DFT results

Ca3Mg2In (space group Cmmm, #65)
functional: r2SCAN
CIELAB lightness L*: 83
colour parameter a*: -4
CIE b*: 1
C* value in CIELAB color space: 4

Tl2BaMnBr6 (space group P21/c, #14)
functional: r2SCAN+U+rVV10
average Bader volume per Tl atom: 31.8 Å3
average Bader volume per Ba atom: 27.7 Å3
average Bader volume per Mn atom: 12.3 Å3
average Bader volume per Br atom: 38.4 Å3

Sc2CuAl3 (space group P63/mmc, #194)
functional: r2SCAN
K0: 100 GPa

V4W4Mo (space group I4/mmm, #139)
functional: r2SCAN
ε2 at 0.5 eV excluding the intraband (Drude) term: 73
ε2 at 0.75 eV excluding the intraband (Drude) term: 45
ε2 at 1 eV excluding the intraband (Drude) term: 34
ε2 at 1.25 eV excluding the intraband (Drude) term: 32
ε2 at 1.5 eV excluding the intraband (Drude) term: 31
ε2 at 2 eV excluding the intraband (Drude) term: 24

Hf5Zn4In (space group P4/mmm, #123)
functional: r2SCAN
closest Hf–Zn contact distance: 2.83 angstrom
closest Hf–In contact distance: 3.08 angstrom

RbH2PO3 (space group P21/c, #14)
functional: r2SCAN
mean atomic volume: 14.3 Å^3/atom
lab value: volume = 14.09 Å³/atom (150 K, diffraction)

W2CrB2 (space group P4/mbm, #127)
functional: r2SCAN
Fermi-level DOS including spin-orbit effects: 0.48 per eV per atom
cohesion energy calculated with SO coupling: 6.57 eV/atom

CuAu2F8 (space group P21/c, #14)
functional: r2SCAN+U
absolute local spin moment on Cu including SOC: 0.80 Bohr magnetons
total spin magnetic moment with spin-orbit coupling: 1.00 μB per formula unit

Sc2MgRh (space group Immm, #71)
functional: r2SCAN
average imaginary part of the interband relative permittivity (800–2500 nm): 31

Li2GaAlSi2O8·2H2O (space group P21, #4)
functional: r2SCAN + spin-orbit coupling
energy separation of the spin-split valence bands: 2 meV
spin splitting of the conduction band: 0.00 meV

Ba2MgGa2 (space group C2/m, #12)
functional: r2SCAN
CIELAB lightness L*: 76
colour parameter a*: -2
CIE b*: -1
C* value in CIELAB color space: 2

NbAsO4 (space group P21)
functional: r2SCAN
valence-band hole effective mass at an angle of 6° to a: 2.3 m_e
hole effective mass along b: 6.1 m_e
mh at 6° to the (001) plane normal: 6.9 m_e